Computed values

HfTe6 (Cmcm, #63) | r2SCAN+D4 | ΔH_f: -0.39 eV/atom
Ca2RuO6 (P42/mnm, #136) | DFT-r2SCAN (remark: the magnetic order is undecided) | magnetic moment: 0.00 μ_B/atom
Bi3Rh3O11 (Pn-3, #201) | DFT-r2SCAN | volume: 11.9 A^3/atom
double perovskite Sr2AlTaO6 (Fm-3m, #225) | DFT-r2SCAN | rigidity modulus: 119 GPa | modulus of elasticity in tension: 295 GPa
ScMgHfGaB5 (P-3m1) | DFT-r2SCAN | volume: 11.3 A^3/atom
Ag11V12O36 (C2, #5) | r2SCAN+U (remark: the magnetic order is undecided) | magnetic moment: 0.02 μ_B/atom
SrSiN2 (P21/c, #14) | PBEsol ΔSCF, scaled to measurement | estimated lowest 4f→5d absorption energy of Ce³⁺: 3.16 eV
Na15MgRh8F48 (P312) | DFT-HSE06 | calculated band gap E_g: 0.00 eV